Calculated properties

Formula & Space group & System & Functional & Remark & Result & measured \\
\hline
AuCoNi & I4mm & - & EAM (force field) & - & volume 13.0 Å^3/atom & - \\
montroydite (mercuric oxide) & Pnma & - & HISS & - & computed Eg 2.74 eV & band gap = 2.19 eV (photoconductivity) \\
Na2ScTe4Y & P2/m & - & PET-MAD-S 1.6+D3(BJ) (machine-learned potential) & - & K0 35 GPa & - \\
AgAl2CuSe4 & I-4 & - & vdW-DF2 & - & elastic-constant Debye temperature TD 242.4 K & - \\
AlGa6N7 & I-4m2 & - & PBEsol & without LO-TO splitting & maximum zone-center phonon frequency (no LO-TO splitting) 767 cm^-1 & - \\
AgNa2O2Rb & Pnnm & in the unit cell of RbNa2AuO2 & MACE-MPA-0 (machine-learned potential) & - & lowest optical phonon frequency at Γ (imaginary shown as negative) 41.08 cm^-1 & - \\
reidite (zirconium silicate) & I41/a & +2.4% isotropic strain within the (001) plane & PET-OMAD-S+D3(BJ) (machine-learned potential) & - & lowest optical phonon frequency at Γ (imaginary shown as negative) 195.1 cm^-1 & - \\
CrNb5 & Cmmm & - & PBEsol & - & elastic-constant Debye temperature TD 252.2 K & - \\
LaPZn & Cmcm & - & r2SCAN+SOC & - & near-Fermi-level density of states (DOS, window half-width ≈ 0.4 eV) 0.369 states/eV per atom & - \\
F7KLa2 & Cmmm & - & r2SCAN & - & electron band mass 0.73 m_e & - \\
zincblende GeSi & - & +2.25% axial strain in the [110] direction & PET-OMat-S (machine-learned potential) & - & strain energy Es 4.247 meV atom⁻¹; uniaxial stress (tension positive) 2.788 GPa & - \\
C5Si2Sn & I-4 & - & HSE06 & - & computed smallest valence-to-conduction band gap at the same k-point 1.759 eV; directional harmonic mean hole mass ⟨1/mh*⟩⁻¹ 0.429 m_e & - \\
Mg6S5Te & Cm & - & r2SCAN & - & static dielectric constant κ 6.6 & - \\
AgMgRbTe2 & I-4m2 & -0.5% axial strain in the [001] direction & LDA & - & computed Eg 1.50 eV & - \\
Ga3AlSb4 & Amm2 & +1.2% uniaxial strain along [001] & HSEsol & - & volume 28.4 Å^3/atom & - \\
Zr2RuAl3 & R-3m & - & PET-OMAD-S (machine-learned potential) & - & volume 16.7 Å^3/atom & - \\
trigonal selenium & P3121 & -0.75% axial strain in the [1-100] direction & rVV10 & doubtful: it relaxed to a cell whose proportions differ from the given one's by over 8% & lowest optical phonon frequency at Γ (imaginary shown as negative) 113.9 cm^-1 & - \\
Hf3Se5Te3Zr & P3m1 & - & r2SCAN+rVV10 & - & near-Fermi-level density of states (DOS, window half-width ≈ 0.4 eV) 0.201 states/eV per atom & - \\
GePtTi & P-6m2 & - & r2SCAN+rVV10 & - & near-Fermi-level density of states (DOS, window half-width ≈ 0.2 eV) 0.390 states/eV per atom & - \\
Ag2InTi & F-43m & - & r2SCAN & - & intrinsic resistivity at 300 K 39.4 μΩ-cm & - \\
NaLiSn2Br6 & R3 & on the lattice of NaLiSn2Cl6 & PET-MAD-S 1.6 (machine-learned potential) & - & lowest optical phonon frequency at Γ (imaginary shown as negative) 44.98 cm^-1 & - \\
Ag5AuTi2 & Cmmm & - & SevenNet-l3i5 (machine-learned potential) & doubtful: the cell and its end members may not have kept one structure & mixing energy relative to TiAu3 and TiAg3 in the I4/mmm structure -0.611 meV atom⁻¹ & - \\
LaLuO3 (lanthanum lutetium oxide) & P3m1 & at a pressure of 3 GPa & HSE06@PBE & - & computed smallest valence-to-conduction band gap at the same k-point 6.433 eV & LaLuO3 (Pnma): optical gap = 5.6 eV (at an unstated temperature, on a single crystal) \\
CaZrHf2O7 & C2 & +2% biaxial strain in the (001) plane & PBEsol & - & computed Eg 4.39 eV & - \\